{"compound": "HfAuIn", "space_group": "F-43m", "method": "HSE06", "computed Eg^dir [eV]": 1.175}
{"compound": "In₃AlP₄", "space_group": "No. 121", "system": "(100) biaxial strain, ε = -2.4%", "method": "HISS+SOC", "computed Eg^dir [eV]": 2.447, "experiment": "In3AlP4 (alloy, P63mc): band gap = 2.05 eV (nanostructure, 300 K, cathodoluminescence)"}
{"compound": "Ga2Sc3N5", "space_group": "R3m", "method": "HSE06", "computed Eg^dir [eV]": 3.342}
{"compound": "HgZn3Se2Te2", "space_group": "R3m", "system": "+2% uniaxial strain along [1-100]", "method": "CAM-B3LYP+SOC", "computed Eg^dir [eV]": 2.432, "elastic strain energy [meV per atom]": 2.196, "uniaxial normal stress (compression negative) [GPa]": 1.289}
{"compound": "CuIn₃Sb₂Te₂", "space_group": "No. 115", "system": "-1% axial strain in the [100] direction", "method": "HSE06", "computed Eg^dir [eV]": 0.522}
{"compound": "SrPdH6", "space_group": "R-3m", "system": "on the lattice of SrNiH6", "method": "DD-r²SCANH", "computed Eg^dir [eV]": 3.675}
{"compound": "α-TeO2", "space_group": "P41212", "system": "-3% biaxial strain in the (110) plane", "method": "HSE06", "computed Eg^dir [eV]": 4.120, "experiment": "unstrained TeO2 (alpha-TeO2 (paratellurite), P41212): smallest direct gap = 3.79 eV (powder, diffuse reflectance spectroscopy)"}
{"compound": "NaPbIrH6", "space_group": "P3m1", "method": "HSE06", "computed Eg^dir [eV]": 3.324}
{"compound": "Mg₆S₅", "space_group": "No. 12", "method": "N12", "computed Eg^dir [eV]": 1.515}
{"compound": "indium orthovanadate-V", "system": "(100) biaxial strain, ε∥ = +1.5%, ε⊥ = 0", "method": "HSE12s", "computed Eg^dir [eV]": 3.234}
{"compound": "CsRbMg₂As₂", "space_group": "No. 99", "method": "LDA", "computed Eg^dir [eV]": 1.277}
{"compound": "SnPbGe₃Si₃", "space_group": "No. 6", "system": "(001) biaxial strain, ε = +0.8%", "method": "PBEsol0", "computed Eg^dir [eV]": 0.932, "elastic strain energy [meV per atom]": 1.967, "average in-plane stress (tensile positive) [GPa]": 1.582}
{"compound": "SrO (strontia)", "space_group": "No. 194", "system": "same cell size and shape as BaO", "method": "HSE06", "computed Eg^dir [eV]": 3.269, "experiment": "unstrained SrO (phase not stated): smallest direct gap = 5.79 eV (2 K, at X)"}
{"compound": "LiLuSTe", "space_group": "P3m1", "method": "HISS", "computed Eg^dir [eV]": 3.933, "hole effective mass mh* harmonically averaged over directions [m_0]": 0.354, "VRH shear modulus G [GPa]": 19.41, "Young's modulus (Voigt–Reuss–Hill average) [GPa]": 50.78, "elastic stiffness coefficient c11 [GPa]": 92.00, "elastic stiffness coefficient c12 [GPa]": 28.24}
{"compound": "SrMg₂P₂", "space_group": "No. 139", "method": "HSE06", "computed Eg^dir [eV]": 1.979}
{"compound": "KNaTiF₆", "space_group": "No. 149", "system": "(101̄0) biaxial strain, ε = +3%", "method": "evGW0@r²SCAN", "computed Eg^dir [eV]": 11.12}
{"compound": "vacancy-ordered double perovskite cesium hexachlorotellurate", "method": "SCAN", "computed Eg^dir [eV]": 2.981}
{"compound": "NaYRuH6", "space_group": "F-43m", "method": "GW (G0W0@r²SCAN)", "computed Eg^dir [eV]": 3.986}
{"compound": "Sr₅MgS₆", "space_group": "No. 12", "system": "+2.4% axial strain in the [010] direction", "method": "r²SCAN", "computed Eg^dir [eV]": 3.411}
{"compound": "delafossite copper(I) aluminate", "space_group": "No. 166", "system": "(101̄0) biaxial strain, ε = +2%", "method": "HSE06", "computed Eg^dir [eV]": 3.988}
{"compound": "Ag₄S₃O₃", "space_group": "No. 1", "method": "PBEsol", "remark": "doubtful: the gap is so narrow that the bands may be crossed or inverted", "computed Eg^dir [eV]": 0.154}
{"compound": "AlN (aluminium nitride)", "space_group": "No. 216", "system": "uniaxial ε_[001] = +4.5%, ε⊥ = 0", "method": "PBEsol+D3(BJ)", "computed Eg^dir [eV]": 3.714, "experiment": "AlN (F-43m): smallest direct gap = 5.93 eV (film, spectroscopic ellipsometry)"}
{"compound": "MgIn₂GeN₄", "space_group": "No. 82", "method": "r²SCAN+rVV10", "computed Eg^dir [eV]": 1.257}
{"compound": "Ba₂AgCuTe₂F₂", "space_group": "No. 115", "system": "pressurized to 3 GPa", "method": "M06-2X", "computed Eg^dir [eV]": 5.101}
{"compound": "Ba₃Zr₂PbO₉", "space_group": "No. 164", "system": "(0001) biaxial strain, ε∥ = -2.25%, ε⊥ = 0", "method": "LAK", "computed Eg^dir [eV]": 4.190}
{"compound": "RbNaOsO₄", "space_group": "No. 82", "method": "r²SCAN", "computed Eg^dir [eV]": 1.640}
{"compound": "Pb2CdSnTe4", "space_group": "R3m", "system": "-1% uniaxial strain along [0001]", "method": "PBEsol", "remark": "doubtful: the gap is so narrow that the bands may be crossed or inverted", "computed Eg^dir [eV]": 0.446}
{"compound": "In₃Ga₅P₂As₆", "space_group": "No. 160", "method": "CAM-B3LYP", "computed Eg^dir [eV]": 2.941}
{"compound": "SrLi₄P₂", "space_group": "No. 166", "method": "PBEsol", "computed Eg^dir [eV]": 1.736}
{"compound": "Cu₂SiSe₂Te", "space_group": "No. 44", "method": "r²SCAN-L", "computed Eg^dir [eV]": 0.386}
{"compound": "CdThF₆", "space_group": "No. 225", "system": "same cell size and shape as CaThF₆", "method": "PBEsol", "computed Eg^dir [eV]": 6.143}
{"compound": "HfTi₂S₂Se₄", "space_group": "No. 156", "system": "same cell size and shape as HfSn₂S₂Se₄", "method": "r²SCAN", "computed Eg^dir [eV]": 0.284}